First-principles data

With DFT (PBEsol), we obtain for rhombohedral MnCo₃ [R-3m, No. 166] (-1.5% biaxial strain in the (0001) plane, other dimensions held) a net moment of 1.92 μB per atom. As measured, unstrained Co0.75Mn0.25 (alloy, Fm-3m) has a saturation moment per atom of 0.5 μB (magnetisation).
Calculations on trigonal Sc₂Ge₂Te₅ [P-3m1, No. 164] (P-3m1 order with 14% unlike pairs) with PET-OMAD-S (machine-learned potential) (remark: doubtful: it includes the strain energy of another functional's geometry) yield an energy relative to the P-3m1 order with 29% unlike pairs of -26.48 meV/atom.
Calculations on tetragonal TiVC₂ [P4/mmm, No. 123] with DFT (PBE) yield an energy of formation of -0.69 eV per atom.
Calculations on orthorhombic Pb₅Hf₄ZrO₁₅ [Cmm2, No. 35] (-1% biaxial strain in the (001) plane) with DFT (PBE) yield a lattice constant a of 5.825 Å, a lattice constant b of 29.12 Å, a lattice constant c of 4.293 Å, a density of 9.491 g/cm³, a mean distance to the nearest neighbour of 2.144 Å and a shortest distance from Zr to its first shell of neighbours of 1.979 Å.
Calculations on trigonal PtSeTe [P3m1, No. 156] with rev-vdW-DF2 yield a bulk modulus of 59 GPa.
Calculations on zinc-blende HfC [F-43m] with PET-OMAD-S (machine-learned potential) yield a volume of 15.6 Å³ per atom.
Calculations on monoclinic TiSnS₄ [Pc, No. 7] (-1.2% biaxial strain in the (001) plane) with PET-OMat-S (machine-learned potential) (remark: doubtful: it relaxed to a cell whose proportions differ from the given one's by over 8%) yield a volume of 21.1 Å³ per atom.
With GW (G0W0@PBE), we obtain for hexagonal silicon dioxide [P6₂22, No. 180] (+1.5% biaxial strain in the (10-10) plane) a calculated smallest direct gap of 8.739 eV. As measured, unstrained SiO2 (P42/mnm) has an optical gap of 8.75 eV (single crystal, 290 K, optical absorption threshold).
With PBE0@PBE, we obtain for orthorhombic Sn₂GeSiO₈ [Cmmm, No. 65] a calculated band gap of 4.02 eV.
With SCAN, we obtain for a freestanding sheet of GST-124 (remark: doubtful) an ionization potential of 5.29 eV.
With DFT (PBEsol), we obtain for BaGa2As2 [P21/c] a mean electron mass of 0.34 electron masses.
Calculations on orthorhombic Sc₆InN₇ [Immm, No. 71] with DFT (LDA) yield a longest distance from N to its first shell of neighbours of 2.300 Å.
With DFT (r2SCAN), we obtain for CuPt-ordered In₀.₅Ga₀.₅Sb (at 1 GPa) a lowest optical phonon at the zone centre (negative if imaginary) of 36.63 cm⁻¹.
With DFT (PBE), we obtain for HfWO4 [P21] (+1.2% uniaxial strain along [100]) a calculated band gap of 0.00 eV.
With DFT (PBEsol), we obtain for Cu₁₂As₄S₁₃ tennantite (+2% biaxial strain in the (001) plane) a density of 4.777 g/cm³, a mean distance to the nearest neighbour of 2.236 Å, a shortest distance from Cu to its first shell of neighbours of 2.200 Å, a longest distance from Cu to its first shell of neighbours of 2.280 Å and a strain normal to the (001) plane of -2.566 %. When unstrained Cu12As4S13 (tetrahedrite, I-43m) is measured, the density is 4.642 g/cm³ (298 K, X-ray diffraction).
With DFT (PBE), we obtain for Al2NP [R3m] a lowest optical phonon at the zone centre (negative if imaginary) of 151.8 cm⁻¹.
With BLYP, we obtain for tetragonal ScGeInTe₄ [I-4m2, No. 119] a density of states within about 0.2 eV of the Fermi level of 0.425 states/eV per atom.
With DFT (PBEsol), we obtain for T1-phase sodium niobium oxide [Cmcm, No. 63] (on the lattice of AgNbO3) a calculated band gap of 1.76 eV. Measurements on unstrained NaNbO3 (perovskite, Pbcm) find a band gap of 3.3 eV.
With DFT (PBE), we obtain for a freestanding sheet of PtZrSSe₃ (+1.5% biaxial strain in its plane) a calculated smallest direct gap of 1.010 eV.
Calculations on Ga3Al2Sb5 [Imm2] with PBE+D3+SOC yield a calculated smallest direct gap of 0.448 eV. As measured, Al0.4Ga0.6Sb (alloy, F-43m) has a band gap of 1.16 eV (300 K, cast ingot, p-type 8.6e17 to 2.8e18 cm-3, optical).
With DFT (PBE), we obtain for a freestanding sheet of indium(II) sulfide (+1.5% uniaxial strain in its plane, at right angles to a shortest lattice vector) a lowest optical phonon at the zone centre (negative if imaginary) of 42.42 cm⁻¹.
With DFT (PBE), we obtain for tetragonal Bi₂RuCoO₆ [P4/mmm, No. 123] a density of states within about 0.2 eV of the Fermi level of 0.688 states/eV per atom, a spin polarisation near the Fermi level of -45.56 % and a largest spin moment on one atom of 2.018 μB.
Calculations on monoclinic InGa₂AlAs₄ [Pm, No. 6] (+2.4% uniaxial strain along [010], other dimensions held) with PET-MAD-S 1.6 (machine-learned potential) yield an energy relative to the unstrained cell of 4.930 meV/atom and a uniaxial stress, positive in tension of 2.669 GPa.
Calculations on orthorhombic HfNiSi₂ [Pmn2₁, No. 31] with DFT (PBEsol) yield a longest distance from Ni to its first shell of neighbours of 2.580 Å.
With LAK, we obtain for spinel cadmium thiochromite [Fd-3m, No. 227] (spins alternating (001) planes) a calculated smallest direct gap of 2.147 eV.
Calculations on tetragonal Sc₄CuAgAl₂ [P4/mmm, No. 123] with MACE-MPA-0 (machine-learned potential) yield an energy of formation of -0.35 eV per atom.
Calculations on rhombohedral ordered Hf₀.₅Ti₀.₅C [R-3m, No. 166] with DFT (r2SCAN) yield an energy of formation of -1.07 eV per atom.
Calculations on rhombohedral Mg₆WSO₁₂ [R-3, No. 148] with DFT (PBEsol) (remark: without LO-TO splitting) yield a top optical phonon of 854 cm⁻¹.
With rev-vdW-DF2, we obtain for tetragonal ordered Sn₀.₅Ge₀.₅O [P4/nmm, No. 129] (+0.75% biaxial strain in the (001) plane) a volume of 16.2 Å³ per atom.
With DFT (PBE), we obtain for monoclinic HfNbV₂O₈ [C2/m, No. 12] (+2.4% biaxial strain in the (100) plane, other dimensions held) (remark: doubtful) a density of states within about 0.4 eV of the Fermi level of 0.506 states/eV per atom and a spin polarisation near the Fermi level of 99.36 %.
Calculations on monoclinic Sc₂GeHfO₇ [Cm, No. 8] (+2% biaxial strain in the (001) plane) with DFT (r2SCAN) yield a calculated smallest direct gap of 5.077 eV.
With DFT (PBEsol), we obtain for monoclinic PtNiGe₂ [P2₁/m, No. 11] (-1.5% biaxial strain in the (001) plane) a density of states within about 0.2 eV of the Fermi level of 0.371 states/eV per atom, an energy relative to the unstrained cell of 5.095 meV/atom and a mean in-plane stress, positive in tension of -3.571 GPa.